First-principles data

compound	space group	case	functional	remark	result	lab value
B1 LaSb	-	under biaxial strain of -2% in the (001) plane	GGA-PBE	without LO-TO splitting	highest zone-center phonon 135 cm-1	-
GaSBr	-	2D sheet, biaxial in-plane strain ε = +1%	GGA-PBEsol	-	mean distance to the nearest neighbour 2.447 Å; height between the outermost atoms 5.511 Å; shortest distance from Ga to its first shell of neighbours 2.395 Å; longest distance from Ga to its first shell of neighbours 2.551 Å	-
TaTiSi2	P-6m2	under uniaxial strain of +1.2% in the [001] direction	GGA-PBEsol	-	lowest optical phonon at the zone centre (negative if imaginary) 134.8 cm⁻¹	-
δ-WN	P-6m2	under uniaxial strain of -1.6% in the [1-100] direction	GGA-PBE	-	lattice constant a 2.839 Å; lattice constant c 2.924 Å; density 15.96 g/cm³; mean distance to the nearest neighbour 2.195 Å; shortest distance from W to its first shell of neighbours 2.195 Å; longest distance from W to its first shell of neighbours 2.206 Å	unstrained WN (P-6m2): a = 2.89, c = 2.83 Å (diffraction); unstrained WN (hexagonal, P-6m2): density = 15940 kg/m³, or 15.94 g/cm³
pyrite-type CdSe2	-	-	PW91	-	calculated smallest direct gap 0.703 eV	-
Na2MnCoAs2	P-4m2	-	r²SCAN	-	density of states within about 0.2 eV of the Fermi level 0.567 states/eV per atom; spin polarisation near the Fermi level -1.09 %; largest spin moment on one atom 3.331 μB	-
rock-salt TiC	-	under biaxial strain of +2% in the (111) plane	GFN1-xTB (tight binding)	-	volume 10.0 Å³/atom	unstrained TiC (Fm-3m): volume = 10.13 Å³/atom (diffraction)
Cu3Ni2	C2/m	under biaxial strain of -4.5% in the (001) plane	EAM (force field)	-	volume 11.2 Å³/atom	-
NbZrGeSi	R3m	-	PET-OMat-S (machine-learned potential)	without LO-TO splitting	highest zone-center phonon 368 cm-1	-
Co3MgK4F12	C2	-	r²SCAN	-	largest spin moment on one atom 2.760 μB	-
zinc-blende GaN	F-43m	under biaxial strain of +1% in the (001) plane	r²SCAN	-	static dielectric constant 10.1	unstrained GaN (zincblende, F-43m): static permittivity = 9.3
AlInN2	P3m1	under uniaxial strain of -0.75% in the [0001] direction	GGA-PBEsol	-	energy relative to the unstrained cell 0.684 meV/atom; uniaxial stress, positive in tension -2.104 GPa	-